Simulation summary

SiGe (Imm2) | DFT (LDA) | bulk modulus: 85 GPa
H6SnZn (No. 74) | PET-OMat-S (machine-learned potential) | bulk modulus: 24 GPa
GaLa3N4 (No. 221) | MACE-MPA-0 (machine-learned potential) | bulk modulus: 116 GPa
AsPdPtSb (No. 156) | PET-OMAD-S (machine-learned potential) | bulk modulus: 127 GPa
zinc-blende ZnSe (No. 216) | PBE+U | bulk modulus: 57 GPa; vs experiment: bulk modulus = 62.5 GPa
GeO4Sn (No. 65) | rigid-ion Morse (force field) | bulk modulus: 247 GPa
AlGaSb2 (No. 12) | PET-OMAD-S (machine-learned potential) | bulk modulus: 57 GPa
MnCuSb (F-43m) | DFT-r2SCAN (remark: not the ground state) | bulk modulus: 81 GPa; vs experiment: bulk modulus = 58.2 GPa (powder, synchrotron XRD in a diamond anvil cell)